Simulation summary

compound, symmetry, case, observed, functional, remark, volume [Å³/atom]
rock salt SrTe, -, -, -, SevenNet-l3i5+D3(BJ) (machine-learned potential), -, 36.3
SiSbAsO7, P63, +2.4% biaxial strain in the (11-20) plane, -, PBE, -, 14.9
Ca2Hf2GeCl5, Immm, -, -, PBE, doubtful: it relaxed to a cell whose proportions differ from the given one's by over 8%, 24.7
CsAgO, I4/mmm, +0.75% [100] uniaxial strain, unstrained CsAgO (I4/mmm): volume = 26.96 Å³/atom (diffraction), CHGNet 0.3.0 (machine-learned potential), -, 28.3
Sc2ZnSiO6, P-6m2, -, -, PBEsol, -, 10.9
LiNbO3-type LiTaO3, -, -2.4% (11-20) biaxial strain, "unstrained LiTaO3 (R3c): volume = 10.57 Å³/atom (293 K, diffraction)", PBEsol, -, 10.2
Ge4SSe3, Pmc2_1, -1% [100] uniaxial strain, -, rev-vdW-DF2, -, 22.8
Ba2SnMnO6, P4/mmm, -, -, SevenNet-l3i5 (machine-learned potential), not the ground state, 13.8
Sc2InN3, P-3m1, -, -, PET-MAD-S 1.6 (machine-learned potential), -, 11.7
NdFeAuSi3, P-6m2, -, -, MACE-MPA-0 (machine-learned potential), -, 16.5
Fe2Pt3Ni3, Pmm2, -, -, PBE, -, 13.2
Na2ScTe2F, Cmmm, -, -, PBE, -, 26.0